Computed values

Compound  Space group  System  Method  Result  expt.
Cu$_2$Ti$_3$  I4/mmm, no. 139  -  HSE06  density of states N(E) averaged over approximately E$_F$ ± 0.2 eV 0.719 states/eV per atom; G$_{Hill}$ 50.85 GPa; Young's modulus (Voigt–Reuss–Hill average) 135.2 GPa; elastic stiffness constant C$_{11}$ 187.9 GPa; elastic stiffness constant C$_{12}$ 103.3 GPa; elastic stiffness constant C$_{13}$ 116.7 GPa  -
AlFeNiTi  F-43m, no. 216  +3% biaxial strain in the (001) plane  WC  density of states N(E) averaged over approximately E$_F$ ± 0.2 eV 0.750 states/eV per atom; mean carrier speed at the Fermi energy 2.664 10⁵ m/s; spin polarization around the Fermi energy 4.12 %; maximum site-projected spin moment 0.414 Bohr magnetons  -
Hf2N  I41/amd  on the lattice of Ti2N  TM  density of states N(E) averaged over approximately E$_F$ ± 0.2 eV 0.374 states/eV per atom  -
AlHfPt  P6$_3$/mmc, no. 194  -  HISS  density of states N(E) averaged over approximately E$_F$ ± 0.2 eV 0.556 states/eV per atom  -
Mg$_2$Y  P6/mmm, no. 191  -  r2SCAN  density of states N(E) averaged over approximately E$_F$ ± 0.2 eV 0.871 states/eV per atom; mean carrier speed at the Fermi energy 4.226 10⁵ m/s; direction-averaged Drude plasma frequency 4.583 eV; in-plane Drude plasma frequency 4.003 eV; unscreened plasma frequency along c 5.565 eV; (ρλ)_avg over directions 13.18 10⁻¹⁶ Ω m²  -
orthorhombic IrV  -  -0.5% uniaxial strain along [100]  HSEsol  density of states N(E) averaged over approximately E$_F$ ± 0.2 eV 0.151 states/eV per atom; mean carrier speed at the Fermi energy 5.430 10⁵ m/s; strain-induced change in total energy 0.462 meV per atom; uniaxial tensile stress (negative in compression) -2.319 GPa  -
ZrAl  Pnma  -  PBEsol  density of states N(E) averaged over approximately E$_F$ ± 0.2 eV 0.488 states/eV per atom  -
MnSb$_2$  I4/mcm, no. 140  -  SCAN  density of states N(E) averaged over approximately E$_F$ ± 0.2 eV 0.502 states/eV per atom; maximum site-projected spin moment 3.742 Bohr magnetons  MnSb2 (Pnnm): ordered moment 2.7 μB (for Mn, 4 K, powder neutron diffraction)